DFT results

Measurements on Mn (I-43m) find a volume of 12.20 Å³/atom (diffraction).
Q: What does r2SCAN meta-GGA give for Mn (Im-3m, cubic) (remark: not the ground state)?
A: The volume is 10.8 Å^3/atom.

Q: What does DFT (PBEsol) give for HfSn2SiO8 (Cmm2, orthorhombic) (-1.5% axial strain in the [010] direction)?
A: The average electron effective mass is 0.32 mₑ.

Task: estimate the r2SCAN+D3(BJ) result for InGa3S4 (P3m1) (+2% biaxial strain in the (0001) plane).
Answer: hole effective mass (harmonic mean over directions) 0.427 mₑ, strain energy 6.948 meV/atom and mean in-plane stress σ_∥ (positive = tensile) 2.464 GPa

Task: estimate the PET-OMat-S (machine-learned potential) result for Mn3Fe3GaBi (P-6m2, hexagonal).
Answer: softest optical mode frequency at q = 0 (negative if unstable) 83.54 1/cm